- MgCd5S6 (Cm), -3.6% biaxial strain in the (010) plane, other dimensions held: BEEF-vdW calculated band gap 1.6 eV
- AlGaSb2 (R3m): hybrid DFT (HSE06) calculated band gap 1.2 eV
- Na2HgSe2 (I4/mmm): DD-RSH-CAM calculated band gap 2.8 eV
- ZrMgO3 (R-3c): hybrid DFT (HSE06) (remark: doubtful: two programs disagree under PBEsol) calculated band gap 5.8 eV
- SnCa6O8 (Fm-3m), constrained to the Cd6SnO8 lattice: rSCAN calculated band gap 4.0 eV
- BaZnOS (P63mc): hybrid DFT (HSE06) calculated band gap 3.6 eV; vs measured: BaZnOS (Cmcm): optical gap = 3.9 eV (give or take 0.3, at an unstated temperature, by diffuse-reflectance spectroscopy)
- SnAl2ZnN4 (Pm): QSGW calculated band gap 3.1 eV
- Cu3AuY2 (P4mm): hybrid DFT (HSE06) calculated band gap 0.0 eV
- Al2PSb (Pmn21): B1WC calculated band gap 1.3 eV
- MoTa (Amm2): r²SCAN+rVV10+SOC calculated band gap 0.0 eV
- NbCrN (P4/nmm): SCAN calculated band gap 0.0 eV
- IrCsSe2 (P6_3/mmc): hybrid DFT (HSE06) calculated band gap 1.9 eV
- GaIn2NSb2 (P3m1): HSEsol calculated band gap 0.0 eV
- ScGd3O (Pm-3m), at a pressure of 3 GPa: WC (remark: not the ground state) calculated band gap 0.0 eV
- CuPdP (P4/nmm): hybrid DFT (HSE06) calculated band gap 0.0 eV
- Ga4Ti2Lu (I4/mmm), uniaxially strained by +1.2% along [001]: r²SCAN+D3(BJ)-ATM calculated band gap 0.0 eV